Computed values

With HSE, we obtain for ReIr8 [I4/mmm] a cell volume per atom of 14.0 Å³ per atom. With r²SCAN, we obtain for CrGaB2O6 [R-3] (parallel spin alignment) a cell volume per atom of 8.6 Å³ per atom. Calculations on RbPbRhF6 [F-43m] (under 2 GPa pressure) with LDA yield a cell volume per atom of 13.3 Å³ per atom. With GGA-PBEsol, we obtain for Ca2Cu3PdGe2P2 [C2] ((001) in-plane biaxial strain of +2.4%) a cell volume per atom of 16.7 Å³ per atom. With MACE-MPA-0 (machine-learned potential), we obtain for V3SnO8 [P2] ((100) in-plane biaxial strain of +1.5%) a cell volume per atom of 11.0 Å³ per atom. With HSE03, we obtain for Nb3Ru4In [R-3m] a cell volume per atom of 15.7 Å³ per atom. Calculations on TiAu6Sn [C2/m] (+0.75% biaxial strain in the (001) plane) with GGA-PBEsol yield a cell volume per atom of 17.5 Å³ per atom. Calculations on 1T'-tantalum ditelluride [C2/m] ((100) in-plane biaxial strain of +1.5%) with r2SCAN+D3(BJ) yield a cell volume per atom of 26.9 Å³ per atom. In the lab, unstrained TaTe2 (C2/m) shows a volume of 26.32 Å³/atom (diffraction). With HISS, we obtain for MnFe2Al [P4/mmm] (remark: doubtful) a cell volume per atom of 14.3 Å³ per atom. With PET-OMAD-S (machine-learned potential), we obtain for LiAgInTaTe4 [P222] a cell volume per atom of 30.6 Å³ per atom. With LDA, we obtain for RhCo3 [Imm2] a cell volume per atom of 11.0 Å³ per atom. With SevenNet-0 (machine-learned potential), we obtain for antifluorite dipotassium oxide a cell volume per atom of 22.6 Å³ per atom. In the lab, it shows a volume of 22.22 Å³/atom (diffraction). With PET-MAD-S 1.6 (machine-learned potential), we obtain for MgHgS2 [P3m1] a cell volume per atom of 24.4 Å³ per atom. Calculations on C12H16NiO2S8 [P-1] (at 4 GPa) with HSE06+D3(BJ) yield a cell volume per atom of 9.9 Å³ per atom. Experimentally, C12H16NiO2S8 (P-1) at ambient pressure has a volume of 12.35 Å³/atom (150 K, diffraction). Calculations on Au6Zn [R-3] (under 5 GPa pressure) with GGA-PBEsol yield a cell volume per atom of 16.4 Å³ per atom. With EAM (force field), we obtain for FeCo8 [I4/mmm] (uniaxially strained by +1% along [110]) a cell volume per atom of 11.2 Å³ per atom. Calculations on Zn4STe3 [P-43m] with PBEsol+D3(BJ) yield a cell volume per atom of 25.4 Å³ per atom. Calculations on SiBi4Se7 [P-3m1] ((0001) in-plane biaxial strain of -4.5%) with r2SCAN+rVV10 yield a cell volume per atom of 26.2 Å³ per atom. With GGA-PBEsol, we obtain for CoRh6Ni [I4/mmm] a cell volume per atom of 12.8 Å³ per atom. With PET-MAD-S 1.6 (machine-learned potential), we obtain for Sc5GaN6 [C2/m] (+2% biaxial strain in the (001) plane) a cell volume per atom of 11.4 Å³ per atom. Calculations on Ni5In2 [Cccm] ((001) in-plane biaxial strain of +3%) with HSE yield a cell volume per atom of 13.8 Å³ per atom. With MACE-MPA-0 (machine-learned potential), we obtain for Sc4Sb2SiP [P-3m1] a cell volume per atom of 22.2 Å³ per atom. With rVV10, we obtain for C22H16N2 [P21/c] a cell volume per atom of 9.8 Å³ per atom. Measurements on it find a volume of 10.29 Å³/atom (120 K, diffraction). With rev-vdW-DF2, we obtain for NbW3Se6Te2 [P-6m2] (uniaxially strained by -0.8% along [1-100]) a cell volume per atom of 21.8 Å³ per atom.